Simulation summary

At the vdW-DF3-opt2 level, orthorhombic LiInSeS (I2$_1$2$_1$2$_1$, no. 24) shows a minimum optical phonon frequency ω$_{min}$ at the Γ point (imaginary modes negative) of 70.26 cm⁻¹.
According to LDA, tetragonal Rb$_2$BeO$_2$ (I4/mmm, no. 139) (lattice fixed to that of K$_2$BeO$_2$) has a computed VBM–CBM gap of 2.92 eV.
According to GGA-PBEsol, orthorhombic Ti$_5$In$_3$ (Cmmm, no. 65) has a Debye temperature derived from elastic moduli of 334.8 K.
At the MACE-MPA-0 (machine-learned potential) level, orthorhombic Pd$_3$S (Cmcm, no. 63) shows a minimum optical phonon frequency ω$_{min}$ at the Γ point (imaginary modes negative) of 41.96 cm⁻¹.
At the WC level, orthorhombic Ni$_2$CuAl (Pmmm, no. 47) shows a formation energy of -0.36 eV per atom. In the lab, Ni2CuAl (alloy, Pm-3m) shows a formation enthalpy of -155.6 kJ/mol (high-temperature direct reaction calorimetry).
According to PET-OMAD-S (machine-learned potential), rhombohedral rubidium tin bromide (R$\bar{3}$c, no. 167) has a formation energy of -1.30 eV per atom.
According to r2SCAN+D3(BJ), trigonal BiTeF (P3m1, no. 156) (uniaxial ε_[11$\bar{2}$0] = +1.6%, ε$_⊥$ = 0) has a computed VBM–CBM gap of 1.33 eV.
According to HSE06, tetragonal Cd$_3$SnSe$_4$ (I$\bar{4}$2m, no. 121) (uniaxial ε_[100] = +2%, ε$_⊥$ = 0) has a computed lowest direct bandgap of 2.151 eV, a strain energy per atom of 2.087 meV per atom and a uniaxial tensile stress (negative in compression) of 1.067 GPa.